Computed values

1. C15 GdRh2: BEEF-vdW formation energy -0.72 eV/atom; vs lab value: formation enthalpy -196.2 kJ/mol (powder, direct synthesis calorimetry)
2. cubic silicon diarsenide: DFT-HSE06 formation energy 0.04 eV/atom; vs lab value: SiAs2 (Pbam): formation enthalpy -11.1 kJ/mol (298 K, direct synthesis drop calorimetry)
3. LaSbS2Br2 [P21/c]: DFT-PBE formation energy -1.32 eV/atom
4. K2Sn2S5 [C2/c]: RPBE formation energy -0.72 eV/atom
5. karrooite (magnesium dititanate): DFT-PBEsol formation energy -3.08 eV/atom; vs lab value: formation enthalpy -2509 kJ/mol (298 K, NIST-JANAF thermochemical tables)
6. Ga4SnS7 [Pc]: r2SCAN0 formation energy -0.83 eV/atom
7. BaAl4Se7 [Pc]: r2SCAN+D3 formation energy -1.29 eV/atom
8. Fe2P-type Pt2Ge [P-62m]: HSEsol formation energy -0.53 eV/atom
9. chalcopyrite copper gallium telluride: revPBE formation energy -0.30 eV/atom; vs lab value: formation enthalpy -168.2 kJ/mol
10. orthorhombic perovskite strontium hafnate [Pnma]: revTPSS formation energy -3.40 eV/atom; vs lab value: formation enthalpy -426.26 kcal/mol (298 K)
11. zinc tungstate [P2/c]: RPBE (remark: it relaxed far from the starting structure) formation energy -1.79 eV/atom; vs lab value: formation enthalpy -1231 kJ/mol (298 K, Kubaschewski's thermochemical tables)
12. BiVO2(SeO3)2 [P21/c]: vdW-DF-cx formation energy -1.40 eV/atom
13. wurtzite-stannite Li2CdGeS4: BEEF-vdW formation energy -0.91 eV/atom
14. trinickel boride [Pnma]: revTPSS formation energy -0.28 eV/atom; vs lab value: formation enthalpy -88.9 kJ/mol (orthorhombic, 298 K)
15. kamiokite (Fe2Mo3O8): HSE06+D3 (remark: D3 may have made this false) formation energy -1.86 eV/atom
16. GdCd4O(BO3)3 [Cm]: DFT-r2SCAN formation energy -2.23 eV/atom